Cu2GeS3(010) (space group Imm2, #44), 5.5-Å-thick slab
functional: DFT (PBEsol)
specific surface energy: 0.4 J m-2

RuPt4Pd (space group P4/mmm), (110) surface, 3.9 Å film
functional: r2SCAN meta-GGA
mean nearest-neighbor separation: 2.618 Å
film thickness measured between the outermost atomic centers: 2.044 Å
minimum distance between any two atoms: 2.430 Å

ZrMoO5 (space group C2/c), Cl substituting for O (site 2 of 3), 1 in 20
functional: SCAN
total spin moment ms of the cell: 1 μB
largest atomic spin magnetic moment: 0.742 μB

Zr3Ti4As4 (space group Immm, #71), neutral Zr vacancy (11-fold site), supercell size: 33 atoms
functional: r²SCAN+D3(BJ)
density of states N(E) averaged over approximately EF ± 0.4 eV: 0.653 states/eV per atom

MgCdHgS3 (space group Imm2, #44)
functional: DFT (PBEsol)
lowest optical-branch frequency at the BZ center (negative for an imaginary mode): 34.74 cm⁻¹

BaZnSn(11-20) (space group P63/mmc, #194), 4.6-Å-thick slab
functional: HSE06 hybrid DFT
calculated direct band gap: 0.947 eV

FeAl (space group Pm-3m), Nb substituting for Fe, 1 in 16
functional: rMS-RPBEl
remark: doubtful: it includes the strain energy of another functional's geometry
substitutional energy: 0.1 eV

BeMg2ZnS4 (space group C2, #5)
functional: MACE-MPA-0 (machine-learned potential)
volume per atom: 20 Å³ per atom

BaTaRuAs2 (space group I-4m2), Al substituting for As, 1 in 10
functional: PET-OMAD-S (machine-learned potential)
substitutional energy: 1.8 eV

Ga5AlP2As4 (space group Cm)
functional: AM05
remark: doubtful: it includes the strain energy of another functional's geometry
E_form: -0.4 eV atom⁻¹

Ba5Sr4Ca4 (space group P-1, #2), Y substitutional on Sr, sublattice concentration 1/8
functional: r2SCAN meta-GGA
substitutional energy: 0.8 eV

MoIr2Rh (space group Cmcm), Ni substituting for Rh, 1 in 8
functional: r2SCAN meta-GGA
a-axis lattice constant: 5.487 Å
unit cell dimension b: 9.463 Å
c-axis length: 4.367 Å
mean dopant–neighbour distance over the 12 closest atoms: 2.698 Å
lattice volume change on a per-atom basis: -0.555 %

Zr2WTi2C5 (space group R3m, #160)
functional: r²SCAN+SOC
density of states N(E) averaged over approximately EF ± 0.4 eV: 0.237 states/eV per atom

ScPtPd6 (space group P4/mmm, #123), neutral Pt vacancy, supercell size: 32 atoms
functional: r2SCAN meta-GGA
density of states N(E) averaged over approximately EF ± 0.4 eV: 1.058 states/eV per atom

SrRuO3 (space group I4/mcm, #140), Pd substitutional on Ru, sublattice concentration 1/8
functional: HSE06 hybrid DFT
total spin moment ms of the cell: 16.02 μB
largest atomic spin magnetic moment: 1.488 μB

powellite (CaMoO4), Pd substitutional on Mo, sublattice concentration 1/4
functional: HSE06 hybrid DFT
remark: doubtful
calculated largest spacing between adjacent energy levels near the Fermi level: 2.247 eV
observed: undoped CaMoO4 (tetragonal scheelite, I41/a): band gap 3.79 eV (powder, UV-vis diffuse reflectance)

Mg3RhAg (space group Cmcm)
functional: DFT (PBEsol)
density of states N(E) averaged over approximately EF ± 0.4 eV: 0.391 states/eV per atom

Nb4CrSi3(101) (space group I4/mcm, #140), 4.4-Å-thick slab
functional: HISS
remark: doubtful: it includes the strain energy of another functional's geometry
specific surface energy: 2.5 J m-2

Mn3Fe4Co (space group C2/m, #12), neutral H at an interstitial site, supercell size: 32 atoms
functional: DFT (PBEsol)
density of states N(E) averaged over approximately EF ± 0.4 eV: 1.182 states/eV per atom
degree of spin polarisation around EF: 33.31 %
total spin moment ms of the cell: 54.47 μB
largest atomic spin magnetic moment: 2.374 μB

SrIr4In6(001) (space group I-42m, #121), 10.0-Å-thick slab
functional: optB88-vdW
work function: 4.1 eV

rhombohedral Al4C3, Sb substitutional on C (5-fold site), sublattice concentration 1/27
functional: r2SCAN meta-GGA
substitutional energy: 6.6 eV

Mg6S4TeSe (space group P1)
functional: HSE06 hybrid DFT
ρ: 2.680 g cm⁻³
mean nearest-neighbor separation: 2.483 Å
a-axis lattice constant: 7.135 Å
unit cell dimension b: 7.140 Å
c-axis length: 7.147 Å
avg. distance from Se to its 4 NNs: 2.551 Å

W2Fe3P (space group P63/mmc, #194)
functional: DFT (PBEsol)
total magnetic moment per atom: 0.4 μ_B/atom

CaPtGa6 (space group P4/mmm)
functional: DFT (PBEsol)
density of states N(E) averaged over approximately EF ± 0.4 eV: 0.287 states/eV per atom